First-principles data

Task: estimate the r2SCAN result for IrSb3 (Im-3) (remark: without LO-TO splitting).
Answer: ω_max(Γ) 210 cm⁻¹

Task: estimate the r2SCAN+rVV10+SOC result for Cd1 Cu2 S2 Se2 Ti1 (C2, No. 5).
Answer: E_f -0.8 eV atom⁻¹

Q: What does HSE06 give for Al2 In1 N3 (P3m1, No. 156) (external pressure of 3 GPa)?
A: The theoretical energy gap is 2.4 eV.

Q: What does HSE03 give for Rb2 S4 Sc1 Y1 (P-3m1, No. 164)?
A: The theoretical smallest direct gap is 3.484 eV.

Q: What does PBEsol give for Be4 Se3 Te1 (Amm2, No. 38)?
A: The theoretical smallest direct gap is 2.576 eV.

Q: What does r2SCAN give for Cd1 O8 Sn2 Zn3 (R-3m, No. 166)?
A: The CBM effective mass is 0.20 m₀.

Task: estimate the r2SCAN result for PtNi (R-3m).
Answer: density of states within about 0.2 eV of the Fermi energy 0.609 states/eV per atom, average Fermi velocity 5.553 10⁵ m/s, spin polarization ratio near the Fermi energy -41.42 % and largest atomic spin magnetic moment 0.987 Bohr magnetons
In the lab, Ni0.5Pt0.5 (alloy, Fm-3m) shows an ordered moment of 0.28 μB (for Ni, magnetic diffuse neutron scattering).

Q: What does LDA give for Au1 Cd4 Zr1 (P6/mmm, No. 191) (constrained to the ZrAuZn4 lattice)?
A: The density of states within about 0.2 eV of the Fermi energy is 0.394 states/eV per atom.

Task: estimate the vdW-DF2 result for Al1 B2 Ga1 P4 (Amm2, No. 38) ((001) in-plane biaxial strain of -3%).
Answer: minimum optical phonon frequency ω_min at the Γ point (imaginary modes negative) 108.4 cm⁻¹

Q: What does WC give for NiAs-type MgSe (P6_3/mmc, No. 194) (under biaxial strain of +3% in the (0001) plane, other dimensions fixed)?
A: The E_strained − E_unstrained is 16.89 meV per atom and the average of the two in-plane principal stresses (tension taken as positive) is 4.215 GPa.

Task: estimate the PET-OMat-S (machine-learned potential) result for Nb3 Ru1 Ti1 (R3m, No. 160).
Answer: Hill-averaged shear modulus GH 49.88 GPa, isotropic Young's modulus in the Voigt–Reuss–Hill (VRH) scheme 136.8 GPa, ω_max(Γ) of the simulation cell 247.1 cm⁻¹, excess enthalpy over a mechanical mixture of R-3m Ti4Ru and R-3m Nb4Ru 24.75 meV per atom, polycrystalline Poisson's ratio ν (Hill average) 0.372 and aggregate compressional wave velocity VP 5.402 km/s

Task: estimate the PBEsol+DMFT result for HfVSe2Te2 (P2/m).
Answer: maximum dynamically screened moment of a d shell in the paramagnetic state 1.388 Bohr magnetons, instantaneous d-shell moment (maximum over sites) 2.212 Bohr magnetons and quasiparticle mass renormalisation 2.536

Task: estimate the PET-OMat-S (machine-learned potential) result for Pt1 Ru1 Sc1 Zr1 (F-43m, No. 216) ((001) in-plane biaxial strain of +2%) (remark: without LO-TO splitting).
Answer: ω_max(Γ) 254 cm⁻¹

Task: estimate the PBEsol result for N1 P1 Sr2 (Cm, No. 8).
Answer: transverse elastic wave velocity in the polycrystal 2.104 km/s and Debye temperature from elastic constants 237.6 K

Task: estimate the PBEsol+SOC result for Ag1 Hf1 Zn2 (Fm-3m, No. 225) (remark: without LO-TO splitting).
Answer: ω_max(Γ) 189 cm⁻¹

Task: estimate the r2SCAN result for N2 W1 (Fd-3m, No. 227).
Answer: volume 26 Å³ per atom
When N2 W1 (R-3m) is measured, the volume is 13.18 Å³/atom (diffraction).

Task: estimate the PBEsol result for Al1 O4 W1 (Cmmm, No. 65).
Answer: Debye temperature from elastic constants 666.4 K

Task: estimate the HSE06 result for As4 Cd1 Ge2 Mg1 (I-4, No. 82) (-1% [100] uniaxial strain).
Answer: volume 25 Å³ per atom

Task: estimate the SevenNet-l3i5 (machine-learned potential) result for O1 Te1 Y1 (Cmce, No. 64).
Answer: minimum optical phonon frequency ω_min at the Γ point (imaginary modes negative) 43.70 cm⁻¹

Task: estimate the HSE06 result for Sn1 Ta2 (P6_3/mmc, No. 194) (constrained to the Ta2Al lattice).
Answer: density of states within about 0.2 eV of the Fermi energy 0.559 states/eV per atom

Task: estimate the vdW-DF-cx result for Ga1 Ge1 Mn1 (Fmmm, No. 69) (remark: doubtful: the result may owe much to the strain of another method's geometry).
Answer: net spin moment 0.7 μ_B/atom
Experimentally, Ga1 Ge1 Mn1 (Cu2Sb type, P4/nmm) has a saturation moment per atom of 0.553 μB.

Q: What does MACE-MPA-0 (machine-learned potential) give for Cd1 O3 Sn1 (P2_1/m, No. 11)?
A: The incompressibility is 96 GPa.
As measured, Cd1 O3 Sn1 (phase not stated) has a bulk modulus of 185 GPa.

Q: What does HSE06 give for CsInTe2 (I-4m2)?
A: The length of lattice vector a is 4.485 angstrom, the lattice constant c is 16.21 angstrom, the crystal density is 5.122 g/cm^3 and the avg. NN distance rNN is 3.101 angstrom.

Task: estimate the HLE16 result for Be2 Cd3 Se2 Te3 (R3m, No. 160).
Answer: hole eff. mass (directional harmonic avg.) 0.477 m₀